Calculated properties

vacancy-ordered double perovskite K2SnBr6 (No. 225) was studied in HSE06, where its computed min. direct gap equals 2.229 eV.
Within HSE06, YAlO3 (No. 167) is found to have a computed min. direct gap of 6.794 eV.
Within LDA, CsYTi2O6 (No. 123) is found to have a computed min. direct gap of 1.613 eV.
HfP2S6 (No. 43) ((001) in-plane biaxial strain of -0.5%) was studied in r2SCAN, where its computed min. direct gap equals 2.752 eV.
CdGeO2Br2 (No. 25) (at 1.5 GPa) was studied in r²SCAN+rVV10, where its computed min. direct gap equals 0.476 eV.
Within HSE06, ordered Zr0.5Ti0.5O2 (No. 65) ((001) in-plane biaxial strain of +1%) is found to have a computed min. direct gap of 3.756 eV. When unstrained Zr0.5Ti0.5O2 (alloy, Pbcn) is measured, the band gap is 3.65 eV (diffuse reflectance at room temperature).
Within PBE0, GaBNP (No. 156) is found to have a computed min. direct gap of 2.157 eV.
La2WO6 (No. 121) was studied in PBEsol+U, where its computed min. direct gap equals 4.193 eV.
Within PBEsol, rutile (TiO2) is found to have a computed min. direct gap of 1.831 eV. As measured, it has a smallest direct gap of 3.2 eV (rutile).
Within PBE, ordered MgPbTe0.5Se1.5 (No. 160) is found to have a computed min. direct gap of 1.157 eV.
Within HSE06, ordered Mg0.25Zn0.75Te (No. 38) (+1.5% (001) biaxial strain, out-of-plane dimension fixed) is found to have a computed min. direct gap of 2.004 eV. Experimentally, unstrained Mg0.25Zn0.75Te (alloy, F-43m) has a band gap of 2.4 eV (UV-vis-NIR transmittance).
NaNbO3 (R3m) was studied in PBE0, where its computed min. direct gap equals 5.692 eV. As measured, NaNbO3 (Pbcm) has a smallest direct gap of 4.45 eV (295 K, spectroscopic ellipsometry).
Within PBE0@PBE, BeCd2HgTe4 (Pm) (+0.75% biaxial strain in the (010) plane) is found to have a computed min. direct gap of 1.886 eV.
Within B3LYP, ordered Hf0.5Ti0.5O2 (No. 113) is found to have a computed min. direct gap of 4.215 eV.
Al5C3N (No. 194) (+2% uniaxial strain parallel to [0001]) was studied in PBEsol, where its computed min. direct gap equals 2.063 eV.
Zn2ScAl3O8 (Cm) (on the lattice of Zn2GaAl3O8) was studied in PBEsol, where its computed min. direct gap equals 2.704 eV.
Within HSE06, HfNiSi (F-43m) is found to have a computed min. direct gap of 1.609 eV.
BiAlO3 (No. 160) ((0001) in-plane biaxial strain of -1%) was studied in HSE06@PBE, where its computed min. direct gap equals 4.044 eV.
ordered AlP0.8Sb0.1As0.1 (No. 6) (fixed Ga10P8SbAs cell) was studied in PBE, where its computed min. direct gap equals 0.452 eV.
Within SCAN, Si3N2O3 (No. 36) is found to have a computed min. direct gap of 3.850 eV.
Within HSE06@PBE, 1T-SnSe2 (No. 164) (-0.75% uniaxial strain parallel to [1-100]) is found to have a computed min. direct gap of 1.544 eV. Measurements on unstrained SnSe2 (CdI2 type, P-3m1) find a smallest direct gap of 1.97 eV (single crystal, 77 K, allowed direct transitions, optical absorption edge).
SrCaTiSnO6 (No. 82) was studied in PBE, where its computed min. direct gap equals 2.847 eV.
Within HSE06, LiLaTiO4 (P4/nmm) (-2.25% biaxial strain in the (001) plane) is found to have a computed min. direct gap of 4.115 eV.
rutile-type CaBr2 (at 1 GPa) was studied in PBEsol, where its computed min. direct gap equals 4.338 eV.
Within PBE+D3(BJ), ordered MoS0.5SeTe0.5 (No. 156) is found to have a computed min. direct gap of 0.835 eV.
KCuTiN2 (No. 115) ((001) in-plane biaxial strain of -0.5%) was studied in PBE0, where its computed min. direct gap equals 3.228 eV.
Within HSE06@PBE, rock-salt NaI is found to have a computed min. direct gap of 4.653 eV. Experimentally, it has a band gap of 5.9 eV (rock salt, mostly low-temperature values).
Within GW (G₀W₀@PBE), MgSnO3 (Pm-3m) is found to have a computed min. direct gap of 3.423 eV.
Within GFN1-xTB (tight binding), AgCl (F-43m) (+3% uniaxial strain along [110], other dimensions held) is found to have a computed min. direct gap of 2.651 eV. When unstrained AgCl (Fm-3m) is measured, the smallest direct gap is 5.1 eV (roughly, at an unstated temperature, from the absorption edge).
4H-SiC (at 15 GPa) was studied in GW (G₀W₀@PBE), where its computed min. direct gap equals 4.333 eV. Measurements on SiC (cubic, F-43m) at ambient pressure find a smallest direct gap of 6.0 eV (300 K).
Within r2SCAN, ordered Sc0.5In0.5N (No. 123) is found to have a computed min. direct gap of 1.375 eV.
wurtzite ZnTe was studied in revPBE, where its computed min. direct gap equals 1.462 eV. Measurements on ZnTe (P63mc) find a band gap of 2.3 eV (nanostructure, micro-photoluminescence of single nanowires at room temperature).